Calculated properties

Within LDA+SOC, Al₈Hf (I4/mmm) is found to have a calculated electronic band gap of 0.00 eV.
beta-KrF₂ (P4₂/mnm) (under 1 GPa pressure) was studied in HSE06+BSE, where its Eb^exc of the direct-exciton ground state equals 4.588 eV and its lowest optically allowed excitonic transition energy equals 4.514 eV.
rutile-type WO₂ (under 4.5 GPa pressure) was studied in DFT-r2SCAN, where its calculated electronic band gap equals 0.00 eV.
Within PET-MAD-S 1.6 (machine-learned potential), K2TcF6 (P-3m1) is found to have an enthalpy of formation of -2.65 eV per atom.
SnPt₅P (P4/mmm) was studied in DFT-PBEsol, where its elastic stiffness constant C33 equals 326.6 GPa, its elastic stiffness constant C44 equals 19.38 GPa, its Poisson's ratio (Voigt–Reuss–Hill average) equals 0.410, its longitudinal acoustic velocity (polycrystalline average) equals 4.109 km/s, its shear sound speed (polycrystalline) equals 1.606 km/s and its Debye temperature from elastic wave velocities equals 216.6 K.
Within DFT-HSE06, SnBaO₃ (R3̄m) is found to have a density ρ of 6.563 g/cm³, a mean nearest-neighbor separation of 2.227 Å, an a-axis lattice constant of 5.921 Å, a unit-cell parameter c of 22.80 Å and a ⟨dNN⟩ (Sn site, 6-fold coordination) of 2.063 Å. Experimentally, SnBaO3 (Pm-3m) has a density of 7.238 g/cm³.
Ba2ZnO3 (Immm) (+2% uniaxial strain along [100], other dimensions held) was studied in PBEsol+D3(BJ), where its directional harmonic mean hole mass ⟨1/mh*⟩⁻¹ equals 1.435 m_e, its energy difference ΔE with respect to the unstrained lattice equals 2.724 meV per atom and its uniaxial stress (tension positive) equals 2.522 GPa.
Ni₃Co₃Ru (R3m) (+2.25% (0001) biaxial strain) was studied in DFT-r2SCAN, where its magnetic moment equals 1.25 μB/atom.
Co₂P₂O₇ (C2/m) was studied in DFT-HSE06, where its calculated electronic band gap equals 4.62 eV.
Within DFT-PBEsol, Ir₃Co₃Mo₄ (P3m1) is found to have a magnetic moment of 0.31 μB/atom.
ZrSiO4 (I41/amd) (+2% biaxial strain in the (110) plane) was studied in SevenNet-0 (machine-learned potential), where its mean atomic volume equals 11.5 Å³/atom. When unstrained ZrSiO4 (I41/amd) is measured, the volume is 10.95 Å³/atom (diffraction).
NiFe₃ (Immm) (under 2 GPa pressure) was studied in DFT-PBEsol, where its a-axis lattice constant equals 2.877 Å, its b equals 3.913 Å, its unit-cell parameter c equals 7.807 Å, its density ρ equals 8.547 g/cm³ and its mean nearest-neighbor separation equals 2.411 Å.
Within DFT-PBEsol, CrAg3Se4 (P-43m) is found to have an a-axis lattice constant of 6.075 Å, a density ρ of 5.120 g/cm³ and a mean nearest-neighbor separation of 2.430 Å.
Within EV93, CH7P7Se4 (Pc) (remark: doubtful) is found to have a directional harmonic mean hole mass ⟨1/mh*⟩⁻¹ of 1.907 m_e.
SnGe3Se4 (I4/mmm) was studied in DFT-r2SCAN, where its enthalpy of formation equals -0.18 eV per atom.
Within rev-vdW-DF2, InGa3S4 (R3m) (at 8 GPa) is found to have a directional harmonic mean hole mass ⟨1/mh*⟩⁻¹ of 0.332 m_e.